First-principles data

Q: What does PBE0 give for orthorhombic HfSnO$_{4}$ (space group Cmmm)?
A: The atomic volume is 12.3 Å3/atom.

Task: estimate the DFT (r2SCAN) result for ilmenite AgSbO$_{3}$.
Answer: atomic volume 13.8 Å3/atom
Experimentally, AgSbO3 (Fd-3m) has a volume of 13.44 Å³/atom (298 K, diffraction).

Task: estimate the r2SCAN+U result for cubic Li$_{4}$CoF$_{7}$ (space group F$\bar{4}$3m).
Answer: atomic volume 11.7 Å3/atom

Q: What does DFT (r2SCAN) give for orthorhombic Ba$_{3}$Pt$_{2}$Zn$_{3}$ (space group Cmcm)?
A: The atomic volume is 28.3 Å3/atom.

Task: estimate the r2SCAN+U result for olivine-type LiMgAsO$_{4}$.
Answer: atomic volume 10.8 Å3/atom

Q: What does DFT (r2SCAN) give for SrSc2S4 (space group Pnma)?
A: The atomic volume is 21.7 Å3/atom.
As measured, it has a volume of 21.44 Å³/atom (diffraction).

Task: estimate the DFT (r2SCAN) result for Ag$_2$PrSi$_2$ (space group I4/mmm, tetragonal).
Answer: atomic volume 19.3 Å3/atom
Measurements on it find a volume of 19.15 Å³/atom (diffraction).

Q: What does DFT (r2SCAN) give for triclinic Ca$_{2}$MgAl$_{2}$Si$_{3}$O$_{12}$ (space group P$\bar{1}$)?
A: The atomic volume is 10.7 Å3/atom.

Q: What does PBE0 give for K3HoSi2O7 (space group P63/mcm)?
A: The atomic volume is 15.4 Å3/atom.
In the lab, it shows a volume of 15.40 Å³/atom (diffraction).

Task: estimate the DFT (r2SCAN) result for NaMg2Al6VSi6O19(BO3)3(OH)3 (space group Cm).
Answer: atomic volume 9.9 Å3/atom

Task: estimate the DFT (r2SCAN) result for tetragonal MgZn$_{9}$Al$_{2}$ (space group I4$_{1}$/amd).
Answer: atomic volume 15.9 Å3/atom

Q: What does DFT (r2SCAN) give for rhombohedral Li$_{2}$MoO$_{4}$ (space group R$\bar{3}$)?
A: The atomic volume is 13.4 Å3/atom.
Experimentally, Li2MoO4 (R-3) has a volume of 13.49 Å³/atom (150 K, diffraction).

Q: What does DFT (r2SCAN) give for monoclinic Ca$_{3}$CoNb$_{2}$O$_{9}$ (space group P2$_{1}$/c)?
A: The atomic volume is 11.9 Å3/atom.

Task: estimate the DFT (r2SCAN) result for monoclinic NiTaO$_{4}$ (space group P2/c).
Answer: atomic volume 10.3 Å3/atom

Task: estimate the HSE06+D3 result for ZnIn2SnP4 (space group I-42m).
Answer: atomic volume 23.3 Å3/atom

Task: estimate the r2SCAN+U result for A-site-ordered perovskite LaCu$_{3}$Cr$_{4}$O$_{12}$.
Answer: atomic volume 9.8 Å3/atom

Task: estimate the r2SCAN+rVV10 result for triclinic Ga$_{2}$Ge$_{4}$O$_{10}$(O$_{2}$) (space group P$\bar{1}$).
Answer: atomic volume 13.2 Å3/atom

Q: What does DFT (r2SCAN) give for monoclinic ScP$_{3}$O$_{9}$ (space group Cc)?
A: The atomic volume is 13.2 Å3/atom.
In the lab, ScP3O9 (I-43d) shows a volume of 14.24 Å³/atom (diffraction).

Task: estimate the DFT (r2SCAN) result for rhombohedral NaSmSe$_{2}$ (space group R$\bar{3}$m).
Answer: atomic volume 26.6 Å3/atom

Task: estimate the hybrid DFT (HSE06) result for monoclinic LiYSiO$_{4}$ (space group P2$_{1}$/c).
Answer: atomic volume 11.8 Å3/atom

Q: What does r2SCAN+rVV10 give for orthorhombic K$_{2}$S$_{5}$ (space group P2$_{1}$2$_{1}$2$_{1}$)?
A: The atomic volume is 25.4 Å3/atom.
In experiments on K2S5 (P212121), the volume is 26.66 Å³/atom (diffraction).

Task: estimate the DFT (r2SCAN) result for orthorhombic Fe$_{2}$Co$_{3}$Al (space group Cmmm).
Answer: atomic volume 11.4 Å3/atom

Task: estimate the DFT (r2SCAN) result for tetragonal Pd$_{8}$Sn$_{2}$Ge (space group P4/mmm).
Answer: atomic volume 16.1 Å3/atom

Task: estimate the DFT (r2SCAN) result for hexagonal V$_{2}$PtC (space group P6$_{3}$/mmc).
Answer: atomic volume 11.7 Å3/atom

Q: What does DFT (r2SCAN) give for hexagonal LaMoGe$_{3}$ (space group P6$_{3}$/mmc)?
A: The atomic volume is 19.9 Å3/atom.

Task: estimate the DFT (r2SCAN) result for tetragonal Ba$_{4}$Zr$_{3}$TiO$_{12}$ (space group P4/mmm).
Answer: atomic volume 14.4 Å3/atom

Q: What does r2SCANh give for orthorhombic La$_{3}$BiO$_{7}$ (space group Cmcm)?
A: The atomic volume is 15.9 Å3/atom.

Q: What does optB86b-vdW give for orthorhombic SrMg$_{2}$Pd (space group Cmcm)?
A: The atomic volume is 24.8 Å3/atom.

Task: estimate the r2SCAN+rVV10 result for hexagonal Mg$_{2}$RhGe (space group P6$_{3}$/mmc).
Answer: atomic volume 17.1 Å3/atom

Q: What does hybrid DFT (HSE06) give for orthorhombic BaPbAl$_{4}$O$_{8}$ (space group Imm2)?
A: The atomic volume is 14.1 Å3/atom.

Q: What does DFT-PBEsol give for hexagonal TiVGaN (space group P6$_{3}$mc)?
A: The atomic volume is 12.0 Å3/atom.

Task: estimate the DFT (r2SCAN) result for monoclinic Rh$_{3}$Si$_{5}$ (space group P2$_{1}$/c).
Answer: atomic volume 14.6 Å3/atom